DFT results

tetragonal Hf2CO2 [I4/mmm] | r2SCAN meta-GGA (remark: doubtful) | density of states within about 0.2 eV of the Fermi energy 0.043 states/eV per atom
SrScIr4 [F-43m], +1.5% biaxial strain in the (001) plane | DFT (PBEsol) | density 14.11 g/cc | mean distance to the closest neighbouring atom 2.763 Å | shortest Sr–neighbor distance in the first coordination shell 3.111 Å | distance from strontium to the furthest atom in its first coordination sphere 3.254 Å | (001) out-of-plane strain -1.981 %
cubic PtCd2 [Fm-3m] | SCAN | density of states within about 0.2 eV of the Fermi energy 0.289 states/eV per atom | average Fermi velocity 10.96 10⁵ m/s
rhombohedral ordered Sn0.2Ge0.8S0.2Te0.8 [R3m], +2.4% biaxial strain in the (0001) plane | rev-vdW-DF2 | atomic volume 27.7 Å³/atom
ScTaCO [P-6m2] | MACE-MPA-0 (machine-learned potential) | lowest zone-center optical phonon frequency (negative if imaginary) 76.33 cm-1
tetragonal ordered AlSb0.5As0.5 [P-4m2] | DFT (PBE) | elastic stiffness c13 41.38 GPa | elastic stiffness c33 88.08 GPa | elastic stiffness c44 42.08 GPa | polycrystalline Poisson's ratio ν (Hill average) 0.255 | hardness (Vickers, empirical estimate) 5.044 GPa | longitudinal wave velocity of the polycrystalline aggregate 5.112 km/s
monoclinic MnFeCo2Ni4 [C2/m], -3.6% uniaxial strain along [001] | DFT (PBE) | magnetization M 1.30 μ_B/atom
monoclinic ordered Sc0.6Ga0.4N [C2/m], -0.75% biaxial strain in the (001) plane | DFT (PBEsol) (remark: doubtful) | electron effective mass 0.45 mₑ
monoclinic ordered Ge0.75Si1.25C [Pm], +1.2% biaxial strain in the (100) plane | DFT (PBE) (remark: doubtful) | E(ε) − E(0) 1.773 meV atom⁻¹
orthorhombic Ba2ZnS3 [Pnma] | DFT (PBE) | direction-averaged hole mass mh (harmonic mean) 0.684 mₑ
monoclinic BiSbSe3 [Cm], at 3 GPa | PBE+D3(BJ) | a-axis length 14.33 Å | lattice constant b 3.944 Å | cell length c 8.788 Å | density 7.604 g/cc | mean distance to the closest neighbouring atom 2.722 Å | shortest Se–neighbor distance in the first coordination shell 2.651 Å
cubic Ru2FeBi [Fm-3m] | r2SCAN meta-GGA | heat of formation 0.30 eV atom⁻¹
orthorhombic Pb3Hg3Zn2Se8 [Cmm2] | DFT (PBEsol) | heat of formation -0.30 eV atom⁻¹
cubic cupric chromite | PBE+U | largest on-site spin moment 2.930 μ_B [measured: CuCr2O4 (Fddd): ordered moment 2.61 μB (for Cr, 2 K, neutron powder diffraction)]
orthorhombic ordered W0.25Mo0.75Se2 [Imm2] | PBE+D3(BJ) | direction-averaged hole mass mh (harmonic mean) 0.927 mₑ
trigonal Au2Cu2In [P3m1] | DFT (PBEsol) | atomic volume 16.0 Å³/atom
ZrWN2 [P-6m2] | DFT (PBEsol) | density of states within about 0.2 eV of the Fermi energy 0.164 states/eV per atom | average Fermi velocity 2.954 10⁵ m/s
Ni3Sn-type LaAl3 [P63/mmc] | r2SCAN meta-GGA | density of states within about 0.2 eV of the Fermi energy 0.289 states/eV per atom
cubic KCaZrTaO6 [F-43m], at 8 GPa | DFT (PBEsol) | computed band-gap energy 2.76 eV
GaAl2N3 [P3m1] | DFT (PBEsol) | a-axis length 3.136 Å | cell length c 15.17 Å | density 4.261 g/cc | mean distance to the closest neighbouring atom 1.906 Å | shortest Al–neighbor distance in the first coordination shell 1.899 Å | distance from aluminum to the furthest atom in its first coordination sphere 1.903 Å
Ba2HgB2O6 [R-3m] | DFT (PBEsol) | direction-averaged hole mass mh (harmonic mean) 1.389 mₑ
face-centered cubic gold | LAK | density of states within about 0.2 eV of the Fermi energy 0.277 states/eV per atom | average Fermi velocity 14.40 10⁵ m/s | GH 11.93 GPa | polycrystalline Young's modulus (Hill) 34.44 GPa | elastic stiffness c11 110.5 GPa | elastic stiffness c12 95.65 GPa [measured: shear modulus 27.6 GPa (fcc, 293 K), Young's modulus 78 GPa (293 K), C11 192.5 GPa (single crystal), C12 169.7 GPa (single crystal, 0 K)]
hexagonal Al2B2N2AsP [P-6m2], +1.2% shear strain between [11-20] and [0001] | PBE+D3(BJ) | E(ε) − E(0) 0.060 meV atom⁻¹ | τ_shear 0.111 GPa
monoclinic ordered Hf0.5Zr0.5S2 [P2/m], +1% biaxial strain in the (100) plane | DFT (PBE) (remark: doubtful) | electron effective mass 0.60 mₑ
ordered SnSTe0.75Se0.25, freestanding sheet | DFT (PBEsol) | a-axis length 7.594 Å | mean distance to the closest neighbouring atom 2.686 Å | height difference Δz between the highest and lowest atoms 3.309 Å | shortest Se–neighbor distance in the first coordination shell 2.693 Å | distance from selenium to the furthest atom in its first coordination sphere 2.693 Å
cubic thallium fluorosilicate (Tl2SiF6) [Fm-3m] | PET-OMAD-S (machine-learned potential) | atomic volume 16.6 Å³/atom
hcp cobalt metal, +3.6% biaxial strain in the (0001) plane | DFT-LDA (remark: doubtful) | average Fermi velocity 3.225 10⁵ m/s
orthorhombic ordered TaAs0.5P0.5 [Imm2], -1% biaxial strain in the (001) plane | PBE+SOC | density of states within about 0.2 eV of the Fermi energy 0.120 states/eV per atom
gamma-HMnO2 [P21/c], at 16 GPa | r2SCAN meta-GGA | magnetization M 0.00 μ_B/atom
cubic PbBiO3 [Pm-3m] | SevenNet-l3i5 (machine-learned potential) | GH 42.72 GPa | polycrystalline Young's modulus (Hill) 113.5 GPa | elastic stiffness c11 218.4 GPa | elastic stiffness c12 56.55 GPa | elastic stiffness c44 27.04 GPa | polycrystalline Poisson's ratio ν (Hill average) 0.329
trigonal MoReS3Se [P3m1] | DFT (PBE) | density of states within about 0.2 eV of the Fermi energy 0.483 states/eV per atom | spin polarization near EF 18.56 % | largest on-site spin moment 0.449 μ_B
tetragonal In3AsSb2 [I-4m2] | SCAN | heat of formation -0.21 eV atom⁻¹